Calculated properties

B-Ta$_2$O$_5$, (001) slab, t$_{film}$ = 8.1 Å by PBEsol → ionisation energy 8.35 eV
Sr$_3$P$_4$ in Fdd2 by optB88-vdW → calculated direct band gap 1.082 eV
Pt3Al in P4/mbm, neutral Pt vacancy (site 2 of 3), 32-atom cell by r2SCAN → density of states within about 0.4 eV of the Fermi energy 0.531 states/eV per atom
ReMoS$_2$Se$_2$ in C2/m, nanosheet, 1L by optB86b-vdW → density of states within about 0.2 eV of the Fermi energy 0.482 states/eV per atom
Cd5SeTe4 in R3m, (11-20) surface, 9.2 Å film by PBEsol → ionisation energy 5.41 eV
TaNb$_3$O$_{10}$ in Pm by PBEsol → mass density 5.302 g/cc, nearest-neighbor distance averaged over all atoms 1.868 Å, a-axis length 3.928 Å, b lattice parameter 3.825 Å, lattice parameter c 12.92 Å, β angle of the conventional unit cell 90.02 deg
B1 CaSe, (110) slab, t$_{film}$ = 8.4 Å by PBE → E$_{vac}$ − E$_{CBM}$ 2.42 eV; vs experimental value: CaSe (Fm-3m): electron affinity = 2.32 eV (temperature dependence of conductivity and thermionic emission)
LiIr in P-6m2, (11-20) slab, t$_{film}$ = 5.3 Å by PBEsol → surface energy 2.09 J/m²
Si$_3$GeSn$_2$ in Imm2, (100) slab, 6.1-Å-thick slab passivated with hydrogen by PET-OMat-S (machine-learned potential) → surface energy referenced to the bulk and molecular H$_2$ 0.115 J/m²
Ga$_7$FeSe$_8$ in Cm, middle dopant pair by PBE+D3(BJ) (remark: doubtful: the moment doesn't fit the electron count, so bands are partly filled on this k-mesh) → total magnetization of the cell 6.885 Bohr magnetons, largest local magnetic moment (spin contribution) 2.965 Bohr magnetons
vacancy-ordered double perovskite Cs$_2$SnI$_6$, (111) slab, t$_{film}$ = 7.0 Å by PBE → E$_{vac}$ − E$_{CBM}$ 5.05 eV
LaIn3 in Pm-3m, Sb substituting for In, 4.17% Sb by PBE → a-axis length 4.798 Å, mean distance between the dopant and its 12 nearest neighbours 3.411 Å, relative change in mean atomic volume 0.158 %
GeSi$_5$N$_8$ in Pm, V$_{\mathrm{Si}}^{×}$ (site 4 of 5), 28-atom supercell by PBE → total magnetization of the cell 4 Bohr magnetons
HfSTe in P3m1 by PET-MAD-S 1.6 (machine-learned potential) (remark: doubtful: it includes the strain energy of another functional's geometry) → E$_{form}$ -1.38 eV per atom
Y$_2$SSe$_2$ in P-6m2, (11-20) slab, t$_{film}$ = 8.8 Å by PBE → nearest-neighbor distance averaged over all atoms 2.696 Å, vertical distance between the film's topmost and bottommost nuclei 7.166 Å, min. internuclear distance 2.506 Å
V$_2$STe$_2$ in P-6m2 by PBEsol → a-axis length 3.756 Å, lattice parameter c 8.705 Å, mass density 6.076 g/cc, nearest-neighbor distance averaged over all atoms 2.488 Å, min. internuclear distance 2.168 Å